Computed values

crystal	space group	case	functional	remark	result	measured
AgCu (001) surface	Cmmm, orthorhombic	t_film = 6.9 Å	DFT-PBEsol	doubtful: the k-mesh, or the interpolation on it, may be too coarse	density of states within about 0.2 eV of the Fermi level 0.239 states/eV per atom	-
TaPd3 (100) surface	Pmmn, orthorhombic	t_film = 9.1 Å	DFT (r2SCAN)	-	density of states within about 0.2 eV of the Fermi level 0.666 states/eV per atom	-
HgTlF6	P-1	sheet, 2 layers	SOGGA	doubtful: the average over energy may be far from the value at the Fermi level itself, and can even change the other way	density of states within about 0.2 eV of the Fermi level 0.572 states/eV per atom	-
BaCoSi2 (100) surface	Pmmn, orthorhombic	t_film = 9.7 Å	hybrid DFT (HSE06)	-	density of states within about 0.2 eV of the Fermi level 0.421 states/eV per atom	-
PrRuGe	P4/nmm, tetragonal	-	BEEF-vdW	-	density of states within about 0.2 eV of the Fermi level 1.857 states/eV per atom; spin polarisation near the Fermi level 63.96 %; largest spin moment on one atom 2.165 μB	ordered moment 2.39 μB (for Pr, neutron diffraction)
WSi	P4/nmm	-	rev-vdW-DF2	-	density of states within about 0.2 eV of the Fermi level 0.246 states/eV per atom; mean Fermi velocity 4.746 10⁵ m/s	-
HfZrNbS6	P312, trigonal	sheet, layer count 2	DFT (r2SCAN)	-	density of states within about 0.2 eV of the Fermi level 0.495 states/eV per atom	-
MoMnFeGa (110) surface	F-43m, cubic	t_film = 6.1 Å	DFT (r2SCAN)	doubtful	density of states within about 0.2 eV of the Fermi level 0.611 states/eV per atom; spin polarisation near the Fermi level -3.77 %; largest spin moment on one atom 4.071 μB	-
IrCo2Al4 (0001) surface	R-3m, rhombohedral	t_film = 6.5 Å	rev-vdW-DF2	-	density of states within about 0.2 eV of the Fermi level 0.621 states/eV per atom	-
Sc5PSe4 (100) surface	I4/m, tetragonal	t_film = 12.8 Å	hybrid DFT (HSE06)	-	density of states within about 0.2 eV of the Fermi level 0.426 states/eV per atom	-
platinum dialuminide	-	(311) film, about 7 Å thick, with nickel in place of the outermost aluminum	DFT (LDA)	-	density of states within about 0.2 eV of the Fermi level 0.437 states/eV per atom	-
Co2Ag2Cu (001) surface	C2/m, monoclinic	t_film = 11.0 Å	DFT (r2SCAN)	-	density of states within about 0.2 eV of the Fermi level 0.526 states/eV per atom; spin polarisation near the Fermi level -51.18 %; largest spin moment on one atom 2.011 μB	-
Ti5MoCu2	I4/mmm	-	DFT (r2SCAN)	-	density of states within about 0.2 eV of the Fermi level 1.258 states/eV per atom	-
Ca2PdAl3	P63/mmc	(10-10) surface, 14.5 Å film	hybrid DFT (HSE06)	doubtful	density of states within about 0.2 eV of the Fermi level 0.293 states/eV per atom	-
Hf4SbAsP2 (11-20) surface	P-6m2, hexagonal	t_film = 5.6 Å	DFT (r2SCAN)	-	density of states within about 0.2 eV of the Fermi level 0.332 states/eV per atom	-
Ti2WCu	P4/mmm, tetragonal	-	vdW-DF2	-	density of states within about 0.2 eV of the Fermi level 0.987 states/eV per atom; mean Fermi velocity 3.227 10⁵ m/s	-
Ag2Al	C2/c	(001) surface, 4.6 Å film	hybrid DFT (HSE06)	doubtful	density of states within about 0.2 eV of the Fermi level 0.325 states/eV per atom	-
Hf2ZnIn	-	(110) film, about 8 Å thick, with Mg for the outermost In	v2-sregTM	-	density of states within about 0.2 eV of the Fermi level 0.949 states/eV per atom	-
ZrCu2Ga	P63/mmc, hexagonal	-	DFT (LDA)	-	density of states within about 0.2 eV of the Fermi level 0.454 states/eV per atom	-
HoAu2	I4/mmm	-	HISS	doubtful	density of states within about 0.2 eV of the Fermi level 0.276 states/eV per atom; spin polarisation near the Fermi level 0.70 %	-
ZrPtGe	P63mc, hexagonal	-	optPBE-vdW	-	density of states within about 0.2 eV of the Fermi level 0.262 states/eV per atom	-
Co2PdNi2 (110) surface	I4/mmm, tetragonal	t_film = 7.2 Å	hybrid DFT (HSE06)	doubtful: the cells may be in different spin or electronic states, so their differences needn't come from the stated change	density of states within about 0.2 eV of the Fermi level 0.223 states/eV per atom; spin polarisation near the Fermi level -11.86 %; largest spin moment on one atom 2.286 μB	-
Y2Ge5 (100) surface	Pmmn, orthorhombic	t_film = 7.8 Å	hybrid DFT (HSE06)	doubtful	density of states within about 0.2 eV of the Fermi level 0.233 states/eV per atom	-
Zr2PdZn2	P4/mbm	-	OFR2	-	density of states within about 0.2 eV of the Fermi level 0.732 states/eV per atom	-